Simulation summary

crystal & space group & system & lab value & method & remark & result \\
\hline
PtZnSb3 & I4mm & - & - & r²SCAN+SOC & - & density of states within about 0.2 eV of the Fermi level 0.476 states/eV per atom \\
Ca2ZrTiO6 & Fm-3m & - & - & MACE-MPA-0 (machine-learned potential) & without LO-TO splitting & highest zone-center phonon 860 cm-1 \\
ordered Cd$_{0.8}$Zn$_{0.2}$O & I4/mmm & - & - & MACE-MPA-0 (machine-learned potential) & - & bulk modulus 126 GPa \\
LuTaO$_{4}$ & I$\bar{4}$m2 & - & - & MACE-MPA-0+D3(BJ) (machine-learned potential) & without LO-TO splitting & highest zone-center phonon 679 cm-1 \\
Ti$_{4}$Fe$_{2}$CN & P$\bar{3}$m1 & - & - & SevenNet-0 (machine-learned potential) & - & lowest optical phonon at the zone centre (negative if imaginary) 73.14 cm⁻¹ \\
MgHgZnTe$_{3}$ & P3m1 & P3m1 order with 50% unlike pairs & - & r²SCAN+SOC & doubtful: it includes the strain energy of another functional's geometry & formation energy -0.59 eV/atom \\
beta-Li$_{3}$N & P6$_{3}$/mmc & - & Li3N (P6/mmm): volume 11.36 Å³/atom (diffraction) & RPBE+D3 & - & volume 8.4 Å³/atom \\
RuSi$_{2}$ & Fm$\bar{3}$m & on the lattice of CoSi2 & - & DFT (PBE) & - & mean distance to the nearest neighbour 2.320 Å; mean distance from the Ru site to its 8 nearest neighbours 2.320 Å \\
B20 MnSi & P2$_{1}$3 & - & saturation moment per atom 0.2 μB (B20, spontaneous moment per Mn; helimagnetic in zero field) & DFT-LDA & - & magnetic moment 0.48 μB/atom \\
CoNiB & Ima2 & -1% biaxial strain in the (001) plane & - & DFT (PBE) & - & magnetic moment 0.20 μB/atom \\
NiSi & Pmmn & -2.25% uniaxial strain along [100], other dimensions held & - & DFT (r2SCAN) & - & lowest optical phonon at the zone centre (negative if imaginary) 188.2 cm⁻¹ \\
ordered InSe$_{0.75}$S$_{0.25}$ & P3m1 & - & - & PBE0@PBE & - & computed band gap 1.70 eV \\
ordered Hf$_{0.5}$Zr$_{0.5}$NbN$_{2}$ & Pmmm & +1.5% biaxial strain in the (100) plane & - & DFT (PBE) & - & lattice constant a 3.131 Å; lattice constant b 4.562 Å; lattice constant c 6.460 Å; density 9.207 g/cm³; mean distance to the nearest neighbour 2.241 Å; shortest distance from Zr to its first shell of neighbours 2.277 Å \\
Co$_{2}$VO$_{3}$F$_{3}$ & Pmn2$_{1}$ & - & - & PBE+U & - & magnetic moment 0.67 μB/atom \\
K4MgCo3F12 & C2 & - & - & PBE+U & - & magnetic moment 0.15 μB/atom \\
tetragonal LaOCl & P4/nmm & +1.5% biaxial strain in the (001) plane & - & CHGNet 0.3.0+D3(BJ) (machine-learned potential) & - & energy relative to the unstrained cell 1.962 meV/atom; mean in-plane stress, positive in tension 1.084 GPa \\
SnZnTe$_{2}$ & R$\bar{3}$m & at 1 GPa & - & MACE-MPA-0 (machine-learned potential) & - & volume 27.4 Å³/atom \\
ZrGe2SiO8 & Cmmm & +1.6% biaxial strain in the (001) plane & - & DFT (PBEsol) & - & longest distance from Ge to its first shell of neighbours 1.939 Å; strain normal to the (001) plane -0.918 % \\
Ba$_{2}$FeNbO$_{6}$ & Amm2 & -0.5% biaxial strain in the (001) plane & - & DFT (PBE) & - & magnetic moment 0.43 μB/atom \\
CuAu-ordered Al$_{0.5}$Ga$_{0.5}$N & - & - & - & DFT-LDA & - & volume 10.7 Å³/atom \\
ordered TaW$_{0.5}$Mo$_{0.5}$S$_{4}$ & Cm & +2.4% biaxial strain in the (001) plane, other dimensions held & - & r²SCAN+D3(BJ) & - & density of states within about 0.4 eV of the Fermi level 0.365 states/eV per atom; energy relative to the unstrained cell 9.343 meV/atom; mean in-plane stress, positive in tension 3.136 GPa \\
BaPbZr2O6 & Pmm2 & -1.5% biaxial strain in the (001) plane & - & SevenNet-0 (machine-learned potential) & - & energy relative to the unstrained cell 5.062 meV/atom; mean in-plane stress, positive in tension -3.447 GPa \\
AlBNAs & R3m & - & - & PBE+D3(BJ) & - & formation energy -0.60 eV/atom \\
CoAgCu & Imm2 & at 1.5 GPa & - & MACE-MPA-0 (machine-learned potential) & - & volume 13.6 Å³/atom \\
ordered PbS$_{0.5}$Se$_{0.5}$ & P3m1 & - & - & GLLB-SC & - & electron effective mass 0.35 m_e \\
GeSi$_{2}$ & Imm2 & at 1 GPa & - & DFT-LDA & without LO-TO splitting & highest zone-center phonon 496 cm-1 \\
scheelite-type TlTcO$_{4}$ & - & - & - & DFT-LDA & - & bulk modulus 40 GPa \\
Ti$_{2}$Ir$_{3}$Pt$_{3}$B$_{2}$ & P4mm & - & - & DFT (PBE) & - & computed band gap 0.00 eV \\
AuIn$_{4}$ & C2/m & +1% biaxial strain in the (100) plane & - & PET-OMAD-S (machine-learned potential) & - & volume 24.1 Å³/atom \\
AlV & P4/mmm & - & - & PET-OMat-S (machine-learned potential) & - & elastic constant C11 296.8 GPa; elastic constant C12 24.24 GPa; elastic constant C13 99.02 GPa; elastic constant C33 225.3 GPa; elastic constant C44 111.2 GPa \\
ordered Mg$_{0.25}$Cd$_{0.5}$Zn$_{0.25}$O & Pm & - & - & rSCAN & - & computed smallest direct gap 0.962 eV \\
PdSi & Pm-3m & - & - & DFT (PBE) & - & density of states within about 0.2 eV of the Fermi level 0.378 states/eV per atom; mean Fermi velocity 8.578 10⁵ m/s; shear modulus (Hill average) 24.52 GPa; Young's modulus (Hill average) 69.78 GPa; energy relative to the P213 structure 104.7 meV/atom; Poisson's ratio (Hill average) 0.423 \\